When Bi$_{2}$Sn$_{3}$P$_{6}$ [R3m, #160] is calculated with MACE-MPA-0 (machine-learned potential), the V/N is 23 Å³/atom. We ran PET-OMAD-S+D3(BJ) (machine-learned potential) on MgZn$_{5}$S$_{3}$Te$_{3}$ [P3m1, #156] and found that its V/N is 23 Å³/atom. We ran SevenNet-0 (machine-learned potential) on ordered GaP$_{0.25}$As$_{0.25}$Sb$_{0.5}$ [Amm2, #38] (under 0.5 GPa pressure) and found that its V/N is 26 Å³/atom. We ran SevenNet-l3i5 (machine-learned potential) on Hf$_{4}$InC$_{2}$Sb [P$\bar{6}$m2, #187] (under 2.5 GPa pressure) and found that its V/N is 17 Å³/atom. When Ni5PdAl2 [I4/mmm] is calculated with EAM (force field), the V/N is 13 Å³/atom. When NbCu$_{3}$ [Fm$\bar{3}$m, #225] is calculated with PET-OMAD-S (machine-learned potential), the V/N is 13 Å³/atom. When chalcopyrite AgGaSe2 [I-42d] is calculated with PET-OMAD-S (machine-learned potential), the V/N is 24 Å³/atom. As measured, it has a volume of 24.42 Å³/atom (diffraction). When TiCo$_{6}$Al$_{5}$ [Cmmm, #65] is calculated with EAM (force field), the V/N is 13 Å³/atom.